DFT results

MGGAC predicts that cyclohexasulfur (sulfur) (biaxial ε_∥ = +0.75%, (0001) plane) (remark: doubtful) has a harmonic mean of the directional hole effective masses of 2.967 m0. r2SCAN predicts that monoclinic Na5BiO5 (sodium bismuth oxide) in C2/m has an average first-shell bond length around the Na site of 2.325 Å. HSE06+D3 gives C34H44 in P-1 a unit cell dimension a of 5.340 Å, a lattice constant b of 8.490 Å, a c of 14.92 Å, a density of 1.170 g/cc, an avg. NN distance r_NN of 1.128 Å and a minimum first-shell coordination distance d_min of H of 1.080 Å. Experiment gives it a = 5.392, b = 8.66, c = 15.19 Å (single crystal, 223.2 K, single-crystal X-ray diffraction, on the paper's own axes). PBEsol predicts that cubic Ge1 Mo2 Si1 V12 in Fm-3 has a volume per atom of 13 Å³/atom. r2SCAN gives Rb2KRuF6 in Fm-3m (remark: doubtful: the average over energy may be far from the value at the Fermi level itself, and can even change the other way) a density of states N(E) averaged over approximately E_F ± 0.2 eV of 0.816 states/eV per atom. HSE06 gives monoclinic BaIn4Bi2 intermetallic in C2/m (remark: doubtful: it includes the strain energy of another functional's geometry) an enthalpy of formation of -0.3 eV per atom. PBEsol predicts that orthorhombic Co2PtPd intermetallic in Pmmm (remark: doubtful) has a magnetocrystalline anisotropy energy (MAE, easy axis positive) of 0.428 meV/atom and a uniaxial magnetocrystalline anisotropy constant K_u (positive for easy axis) of 5.360 MJ/m³. HSE06 gives Mn3S2Te in P63mc a magnetic moment of 2.5 Bohr magnetons per atom. r2SCAN gives FeNi2B in Pnma (+1.5% biaxial strain in the (001) plane, other dimensions held) a magnetic moment of 0.8 Bohr magnetons per atom. HSE06 predicts that cubic LiYRhSb (lithium yttrium rhodium antimonide) in F-43m has a theoretical energy gap of 1.0 eV. HSE06+D3 predicts that rhombohedral SnSe2 (tin diselenide) in R-3m has a compression modulus of 25 GPa. PBEsol predicts that orthorhombic Au2InSn intermetallic in Pmmn (starting from the Pmmn structure) has a volume per atom of 22 Å³/atom.